* wolframite-type magnesium molybdate, at 4 GPa: DFT-r2SCAN lattice parameter a 4.648 Å, b-axis lattice constant 5.640 Å, c 4.851 Å, density ρ 4.812 g/cc, mean NN distance 1.848 Å, smallest first-neighbour distance of molybdenum 1.773 Å
* Mn2BaGe2 (No. 139): DFT-PBEsol lattice parameter a 4.023 Å, c 12.46 Å, density ρ 6.465 g/cc, mean NN distance 2.591 Å, average bond length from Ge to its 4 closest atoms 2.395 Å; vs lab value: a = 4.473, c = 10.98 Å (270 K, neutron powder diffraction)
* AgNaF6 (No. 148): DFT-r2SCAN (remark: doubtful) lattice parameter a 5.125 Å, c 14.63 Å
* YScCu2O2Se2 (P4mm): DFT-r2SCAN lattice parameter a 3.777 Å, c 8.739 Å, density ρ 6.005 g/cc, mean NN distance 2.311 Å
* LaAgGa2Al (I-4m2): DFT-r2SCAN lattice parameter a 4.306 Å, c 11.04 Å, density ρ 6.704 g/cc, mean NN distance 2.709 Å
* AlIn3P3Sb (No. 160): DFT-r2SCAN lattice parameter a 8.403 Å, c 10.38 Å, density ρ 4.600 g/cc, mean NN distance 2.501 Å
* SnHf4C2As (No. 187): DFT-r2SCAN lattice parameter a 3.386 Å, c 13.37 Å, density ρ 11.65 g/cc, mean NN distance 2.449 Å
* CdBeO2 (No. 31): DFT-r2SCAN lattice parameter a 3.000 Å, c 4.034 Å, density ρ 6.231 g/cc, mean NN distance 1.763 Å, shortest Cd–X distance (X any atom) 2.169 Å
* Zn3Cd2SSe4 (No. 160), -1.5% biaxial strain in the (11-20) plane: DFT-HSE06 lattice parameter a 4.081 Å, c 49.88 Å, density ρ 5.252 g/cc, mean NN distance 2.449 Å, smallest first-neighbour distance of sulfur 2.326 Å, longest S bond length in the first coordination shell 2.524 Å
* Al2Ag3Au3 (No. 189): DFT-r2SCAN lattice parameter a 7.345 Å, density ρ 11.90 g/cc, mean NN distance 2.752 Å
* Pd2CsH (No. 227): DFT-r2SCAN lattice parameter a 8.452 Å, density ρ 7.629 g/cc, mean NN distance 2.248 Å
* Al3GaN3P (No. 8), +3% biaxial strain in the (010) plane: DFT-r2SCAN lattice parameter a 12.54 Å, b-axis lattice constant 3.252 Å, c 5.910 Å, density ρ 3.464 g/cc, mean NN distance 1.980 Å, smallest first-neighbour distance of phosphorus 2.234 Å
* 15R-zinc monosulfide, +3% biaxial strain in the (0001) plane: DFT-r2SCAN (remark: doubtful: a label or description may not fit the structure that was computed) lattice parameter a 3.921 Å, c 46.00 Å; vs lab value: unstrained ZnS (15R, R3m): a = 3.82, c = 46.8 Å (hexagonal axes)
* Ga4P2AsSb (No. 156): DFT-r2SCAN lattice parameter a 4.001 Å, c 13.22 Å, density ρ 4.869 g/cc, mean NN distance 2.420 Å
* V2CGe MAX phase: DFT-r2SCAN lattice parameter a 3.001 Å, c 12.03 Å, density ρ 6.599 g/cc, mean NN distance 2.177 Å; vs lab value: a = 3, c = 12.25 Å (MAX phase), density 6.49 g/cm³ (theoretical density from lattice parameters)
* Ru4NbTaTi2 (No. 123): DFT-r2SCAN lattice parameter a 4.399 Å, c 6.237 Å, density ρ 10.64 g/cc, mean NN distance 2.692 Å
* WNb (No. 65): DFT-r2SCAN lattice parameter a 3.217 Å, b-axis lattice constant 4.558 Å, c 4.569 Å, density ρ 13.72 g/cc, mean NN distance 2.790 Å, smallest first-neighbour distance of niobium 2.790 Å
* rock-salt baria (No. 225), at 8 GPa: DFT-r2SCAN lattice parameter a 5.386 Å, density ρ 6.517 g/cc, mean NN distance 2.693 Å, smallest first-neighbour distance of barium 2.693 Å, longest Ba bond length in the first coordination shell 2.693 Å, relative change in volume ΔV/V0 -8.290 %; vs lab value: BaO (Fm-3m) at ambient pressure: density 5.992 g/cm³; BaO (sodium chloride structure, Fm-3m) at ambient pressure: a = 5.52 Å (298 K)
* GeSi3 (P-4m2), at 3 GPa: DFT-PBEsol lattice parameter a 3.849 Å, c 5.432 Å, density ρ 3.238 g/cc, mean NN distance 2.346 Å, smallest first-neighbour distance of silicon 2.338 Å, longest Si bond length in the first coordination shell 2.373 Å
* MgBeZn2O4 (I-42m): DFT-r2SCAN lattice parameter a 4.389 Å, c 8.615 Å, density ρ 4.564 g/cc, mean NN distance 1.786 Å
* CoPtSi4 (P4/mmm), at 3 GPa: DFT-r2SCAN lattice parameter a 3.791 Å, c 5.785 Å, density ρ 7.316 g/cc, mean NN distance 2.330 Å, smallest first-neighbour distance of platinum 2.472 Å, longest Pt bond length in the first coordination shell 2.472 Å
* SnZrMg6 (No. 38): DFT-r2SCAN lattice parameter a 5.134 Å, b-axis lattice constant 6.110 Å, c 11.30 Å, density ρ 3.332 g/cc, mean NN distance 3.028 Å
* Zr3HfSe6Te2 (No. 156), -0.75% biaxial strain in the (0001) plane: r2SCAN+D3(BJ) lattice parameter a 3.795 Å, c 25.47 Å, density ρ 6.175 g/cc, mean NN distance 2.712 Å, smallest first-neighbour distance of tellurium 2.873 Å, longest Te bond length in the first coordination shell 2.899 Å
* BiZnAg (No. 12): DFT-r2SCAN lattice parameter a 8.116 Å, b-axis lattice constant 4.590 Å, c 8.139 Å, density ρ 9.298 g/cc, mean NN distance 2.754 Å, interaxial angle β in the conventional cell 115.8 deg